Calculated properties

| compound | space group | case | method | remark | result | experiment |
|---|---|---|---|---|---|---|
| tetragonal LiCd2AlO4 | I-42m, #121 | - | TASK | doubtful | hole effective mass (harmonic mean over directions) 2.816 m₀ | - |
| LiBa2AgP2 | P-6m2 | - | vdW-DF-cx | - | min. optical phonon freq. at Γ (imag. as negative) 71.90 1/cm | - |
| monoclinic Ge2S3 | C2/m, #12 | - | DFT (LDA) | - | formation enthalpy -0.39 eV atom⁻¹ | - |
| tetragonal Cd4SrO5 | I4/m, #87 | - | DFT-r2SCAN | - | hole effective mass (harmonic mean over directions) 1.276 m₀ | - |
| tetragonal NbMoN | P4/nmm, #129 | +1% isotropic strain within the (001) plane | MACE-MPA-0 (machine-learned potential) | - | V/N 12.6 Å^3/atom | - |
| orthorhombic MnCo | Pmma, #51 | P = 8 GPa | optB86b-vdW | without LO-TO splitting | highest phonon wavenumber at q = 0 (without LO–TO splitting) 336 1/cm | - |
| monoclinic PbGe2Te3 | Cm, #8 | -1% isotropic strain within the (001) plane | DD-r2SCANH | - | calculated band gap 0.92 eV | - |
| 2H-WS2 | P63/mmc | at 4 GPa | rev-vdW-DF2 | without LO-TO splitting | highest phonon wavenumber at q = 0 (without LO–TO splitting) 443 1/cm | WS2 (P63/mmc): highest zone-centre phonon 438 cm⁻¹ (at 300 K, by infrared reflectance, on a pressed pellet) |
| cubic PbTiO3 | Pm-3m, #221 | with the lattice vectors of PbWO3 | PET-MAD-S 1.6 (machine-learned potential) | - | min. optical phonon freq. at Γ (imag. as negative) -235.2 1/cm | - |
| Na2AlGaS3Te | P1 | - | DFT-r2SCAN | - | V/N 25.0 Å^3/atom | - |
| orthorhombic Mn5Si | Cmmm, #65 | P = 2 GPa | PET-OMat-S (machine-learned potential) | - | V/N 10.9 Å^3/atom | - |
| trigonal CsLiZnO2 | P3m1, #156 | - | PBEsol+D3 | - | formation enthalpy -1.51 eV atom⁻¹ | - |
| orthorhombic YRh2Al2 | Fmmm, #69 | - | vdW-DF2 | - | V/N 19.0 Å^3/atom | - |
| Ba4RhAsBrCl | P2/m | - | PET-MAD-S 1.6 (machine-learned potential) | - | G_VRH 15.95 GPa; VRH Young's modulus 40.28 GPa; maximum zone-centre phonon frequency ω_max of the modelled cell 152.5 1/cm; Poisson's ratio νH in the Hill approximation 0.262; polycrystalline P-wave velocity 3.178 km s⁻¹; S-wave velocity of the polycrystalline material 1.804 km s⁻¹ | - |
| tetragonal K2WO4 | I-42m, #121 | - | DFT-HSE06 | - | calculated smallest direct gap 5.972 eV | - |
| orthorhombic CaCuO2 | Cmmm, #65 | - | PBEsol+SOC | - | D(E) averaged from about 0.4 eV below to about 0.4 eV above EF 0.195 states/eV per atom | - |
| orthorhombic Sr3CaS4 | Cmmm, #65 | - | MACE-MPA-0 (machine-learned potential) | - | V/N 26.7 Å^3/atom | - |
| GaSbO4 | C2/m | - | DFT-PBEsol | doubtful | hole effective mass (harmonic mean over directions) 5.223 m₀ | - |
| orthorhombic NbV2Mn3Al6 | Imm2, #44 | - | SCAN+rVV10 | - | V/N 13.0 Å^3/atom | - |
| rhombohedral CdHgS2 | R3m, #160 | - | PBEsol+D3(BJ) | - | V/N 24.6 Å^3/atom | - |
| laitakarite (Bi4Se3) | - | under uniaxial strain of -1.5% in the [1-100] direction | rVV10 | - | E(ε) − E(0) 0.790 meV/atom; σ (uniaxial, tension positive) -0.536 GPa | - |
| HfZrMo4 | F-43m | - | PET-OMat-S (machine-learned potential) | - | formation enthalpy -0.15 eV atom⁻¹ | - |
| trigonal Ti2SSeTe2 | P3m1, #156 | - | rVV10 | - | formation enthalpy -0.97 eV atom⁻¹ | - |
| rhombohedral GdYIr3Ga | R3m, #160 | P = 4 GPa | DFT-PBEsol | - | V/N 17.2 Å^3/atom | - |